First-principles data

## CdAl2O4 [Imma]
DSH results
calculated smallest direct gap: 5.390 eV

## BiAc2Li4K2Sb3 [Cm, #8], using the Rb2Li4Ac2BiSb3 cell parameters
r2SCAN results
calculated band gap: 0.97 eV

## SbB3N4 [Cm]
r2SCAN results
density of states within about 0.2 eV of the Fermi level: 0.144 states/eV per atom

## Cr6V7 [R-3m, #166]
MACE-MPA-0 (machine-learned potential) results
shear modulus (Hill average): 62.94 GPa
Young's modulus (Hill average): 169.3 GPa
elastic constant C11: 278.2 GPa
elastic constant C12: 146.9 GPa
elastic constant C13: 133.2 GPa
elastic constant C33: 260.1 GPa

## Cs2SiH6 [Fm-3m, #225], +1% uniaxial strain parallel to [001]
MS2 results
energy relative to the unstrained cell: -0.028 meV/atom
uniaxial stress, positive in tension: 0.208 GPa

## In5LiS4Se4 [P-42m, #111]
r2SCAN results
calculated smallest direct gap: 1.605 eV

## GaIn3Te4, freestanding sheet, ε = +1.5% along the shortest lattice translation, zero transverse strain
r2SCAN results
mean electron mass: 0.19 m_e

## Co4CaSrAs4 [I422, #97]
r2SCAN results
volume: 16.5 Å³/atom

## CoHfSi [Pnma, #62], applied [001]–[100] shear of +5.4%
r2SCAN results
mean distance to the nearest neighbour: 2.431 Å
shortest distance from Co to its first shell of neighbours: 2.310 Å
longest distance from Co to its first shell of neighbours: 2.485 Å

## AlRuKH6 [P312, #149]
MACE-MPA-0 (machine-learned potential) results
volume: 11.2 Å³/atom

## TaRuPb2O6 [P4/mmm, #123]
MS2 results
density of states within about 0.2 eV of the Fermi level: 0.223 states/eV per atom
spin polarisation near the Fermi level: -90.13 %
largest spin moment on one atom: 0.759 μB

## gadolinium orthovanadate [I41/amd, #141], +1.5% uniaxial strain parallel to [110]
r2SCAN results
remark: doubtful
hole mass (harmonic mean over directions): 7.548 m_e

## chlorosilane [Cmc21, #36]
rVV10 results
remark: doubtful
hole mass (harmonic mean over directions): 1.393 m_e

## ScBiSn2Se2S3 [Cm, #8]
HSE06 results
calculated band gap: 0.66 eV

## Ge2C3 [Imma]
HSE06+D3(BJ) results
density of states within about 0.2 eV of the Fermi level: 0.197 states/eV per atom

## OsAc2LiSe6 [Fm-3m, #225]
TPSS results
remark: doubtful: it includes the strain energy of another functional's geometry
energy of formation: -1.06 eV/atom

## Ni6IrFe [P4/mmm, #123]
HSE06 results
calculated band gap: 0.00 eV

## YScIn2N4 [R3m]
HSE06 results
calculated smallest direct gap: 2.147 eV

## SrCa4MgSe6 [C2/m]
LDA results
remark: doubtful: it includes the strain energy of another functional's geometry
energy of formation: -1.94 eV/atom

## RuAlTi [Pmma, #51]
PBEsol results
energy of formation: -0.46 eV/atom

## NiTaTiGe5 [P4/mmm, #123]
HSE06 results
remark: without LO-TO splitting
top optical phonon: 293 cm-1

## niobia [Pmma, #51]
MACE-MPA-0 (machine-learned potential) results
energy of formation: -2.68 eV/atom
experimental value: Nb2O5 (phase not stated): formation enthalpy -1901 kJ/mol (298 K)

## Re2Sn2Se5Te3 [P3m1, #156]
r2SCAN results
calculated band gap: 0.00 eV

## uranium trisilicide [Pm-3m, #221]
PBEsol results
volume: 15.8 Å³/atom
experimental value: volume 16.36 Å³/atom (diffraction)